DFT results

tetragonal As$_{3}$Ca$_{2}$GaRh$_{4}$ (P$\bar{4}$m2) was studied in r2SCAN, where its volume equals 17.6 Å³ per atom.
orthorhombic GeTi$_{5}$ (Cmmm) was studied in r2SCAN, where its volume equals 16.6 Å³ per atom.
orthorhombic CaCoF$_{7}$Sr (Pnma) was studied in r²SCAN+U, where its volume equals 14.2 Å³ per atom.
Within r2SCAN, monoclinic As$_{3}$Cr$_{4}$ (Cm) is found to have a volume of 16.3 Å³ per atom. Experiment gives As3Cr4 (Cm) a volume of 15.15 Å³/atom (diffraction).
Within r2SCAN, cubic C$_{3}$CsN$_{3}$Re (Fm$\bar{3}$m) is found to have a volume of 17.8 Å³ per atom.
tetragonal NiP$_{2}$Si (P$\bar{4}$m2) was studied in r2SCAN, where its volume equals 16.7 Å³ per atom.
Within r2SCAN, hexagonal Cr$_{2}$Ir$_{3}$Rh$_{3}$ (P$\bar{6}$m2) is found to have a volume of 13.6 Å³ per atom.
NiAl6Si2 (P-62m) was studied in r2SCAN, where its volume equals 15.2 Å³ per atom.
Within r2SCAN, monoclinic MgPtSi$_{2}$ (P2$_{1}$/m) is found to have a volume of 16.7 Å³ per atom.
monoclinic C$_{6}$H$_{10}$Cl$_{2}$N$_{2}$ (C2/c) was studied in r²SCAN+rVV10, where its volume equals 10.1 Å³ per atom. When it is measured, the volume is 10.42 Å³/atom (100 K, diffraction).
Within r²SCAN+rVV10, orthorhombic AsCaMgPSr (Cmc2$_{1}$) is found to have a volume of 25.3 Å³ per atom.
C14H19NO3 (P21) was studied in r²SCAN+rVV10, where its volume equals 8.6 Å³ per atom.
tetragonal AgSSbSe (P4/mmm) was studied in r2SCAN, where its volume equals 22.2 Å³ per atom.
Within r²SCAN+rVV10, orthorhombic BrClLa (Cmcm) is found to have a volume of 27.4 Å³ per atom.
Within r2SCAN, Na2MgThS4 (P2/m) is found to have a volume of 22.6 Å³ per atom.
Within r2SCAN, rhombohedral Ga$_{4}$IrRu$_{2}$Sr (R$\bar{3}$m) is found to have a volume of 17.8 Å³ per atom.
Within r²SCAN+rVV10, cubic Cl$_{6}$NbRb$_{2}$ (Fm$\bar{3}$m) is found to have a volume of 27.4 Å³ per atom.
Within r2SCAN, Fe5Co6Si (Immm) is found to have a volume of 11.3 Å³ per atom.
Within r2SCAN, trigonal CaIrO$_{6}$Te (P$\bar{3}$1c) is found to have a volume of 13.1 Å³ per atom.
Within r2SCAN, tetragonal FeGeMn$_{2}$N (P4/mmm) is found to have a volume of 12.2 Å³ per atom.
Within r2SCAN, orthorhombic Ga$_{2}$GeSr (Pnma) is found to have a volume of 22.9 Å³ per atom.
Within r²SCAN+rVV10, tetragonal GeS$_{4}$Tl$_{2}$Zn (I$\bar{4}$2m) is found to have a volume of 23.3 Å³ per atom.
Within r²SCAN+U+rVV10, monoclinic Cl$_{8}$Fe$_{2}$Ni (C2/m) is found to have a volume of 24.7 Å³ per atom.
triclinic C$_{14}$H$_{8}$Cl$_{5}$O$_{3}$PS (P$\bar{1}$) was studied in r²SCAN+rVV10, where its volume equals 13.6 Å³ per atom.